Simulation summary

Na3AuIn2 (Fd-3m) by r2SCAN → a-axis lattice constant 13.50 Å; vs expt.: a = 13.534 Å (293 K, diffraction)
Mg3NiIn3Ge2 (P-62m, No. 189) by MACE-MPA-0 (machine-learned potential) → bulk elastic modulus 55 GPa
Mn3Fe (P63/mmc), (10-11) surface, 11.5 Å film by r2SCAN → work function 4.60 eV
In3Al2P3Sb2 (Cm, No. 8) by r2SCAN+rVV10+SOC (remark: doubtful) → reciprocal of the direction-averaged inverse hole effective mass 0.178 mₑ
RhGa4Al (I4/mcm), Fe substituting for Al, 12.5% Fe by r2SCAN → a-axis lattice constant 6.353 Å, c-axis lattice parameter 9.717 Å, mean dopant–neighbour distance over the 2 closest atoms 2.521 Å, ΔV_atom/V_atom -0.533 %
Ti2CoCu (Fm-3m, No. 225), (110) face, slab thickness = 4.2 Å by vdW-DF3-opt2 → work function 4.16 eV
KCrO2 (P63/mmc), (11-20) surface, 4.6 Å film by HSE06 (remark: not the ground state) → calculated electronic band gap 1.87 eV
Ge6Si3C (I-4m2, No. 119), B dopant on a C site, 1/5 substitution by LDA → mean density of states in a window of roughly ±0.4 eV centred on EF 0.104 states/eV per atom